Calculations on In2Ga2BAs5 (Cm) (-2% uniaxial strain along [100]) with r²SCAN yield an energy relative to the unstrained cell of 3.904 meV/atom and a uniaxial stress, positive in tension of -2.712 GPa.
With GGA-PBEsol, we obtain for cubic NiRu (Pm-3m, cubic) a formation energy of 0.28 eV per atom.
Calculations on tetragonal MgZnGeSiAs4 (I-4, tetragonal) (+2.4% uniaxial strain along [110]) with MACE-MPA-0 (machine-learned potential) yield an energy relative to the unstrained cell of 2.655 meV/atom and a uniaxial stress, positive in tension of 1.468 GPa.
With r²SCAN, we obtain for trigonal TiCrMo2C2N2 (P-3m1, trigonal) a magnetic moment of 0.11 μB per atom.
With HSE, we obtain for triclinic TaVTi2Se8 (P-1, triclinic) (on the lattice of TaVSn2Se8) a largest spin moment on one atom of 1.935 μB.
With PET-OMat-S (machine-learned potential), we obtain for LaCoGe6 (P4/mmm) a volume of 19.7 Å³ per atom.
With PET-MAD-S 1.6+D3(BJ) (machine-learned potential), we obtain for hexagonal Sc5C3N (P6_3mc, hexagonal) a lowest optical phonon at the zone centre (negative if imaginary) of 62.19 cm⁻¹.
With HSE, we obtain for orthorhombic Sn2GeTe3 (Immm, orthorhombic) a calculated smallest direct gap of 0.292 eV.
Calculations on A15 Nb3Pt with GGA-PBEsol yield a formation energy of -0.42 eV per atom.
With HSEsol, we obtain for cubic Nb3Au (Pm-3n, cubic) a volume of 17.2 Å³ per atom. In experiments on it, the volume is 17.56 Å³/atom (diffraction).
Calculations on monoclinic C16H6F4N2O2 (P2_1/c, monoclinic) with r²SCAN+D3(BJ)-ATM yield a calculated smallest direct gap of 1.112 eV.
With TM, we obtain for tetragonal Hg2SeTe (I-42m, tetragonal) (remark: doubtful: it includes the strain energy of another functional's geometry) a formation energy of -0.09 eV per atom.
Calculations on hexagonal CaHgGe (P6_3mc, hexagonal) with PET-MAD-S 1.6 (machine-learned potential) yield a lowest optical phonon at the zone centre (negative if imaginary) of 57.92 cm⁻¹.
Calculations on cubic AuSnBi (F-43m, cubic) with HSE yield a calculated band gap of 0.00 eV.
With PET-MAD-S 1.6+D3(BJ) (machine-learned potential), we obtain for rhombohedral Li2TeI6 (R-3, rhombohedral) a formation energy of -0.97 eV per atom.
With HSE, we obtain for BaSrHfS4 (Cmmm) an energy relative to the I4mm order of 0.178 meV/atom.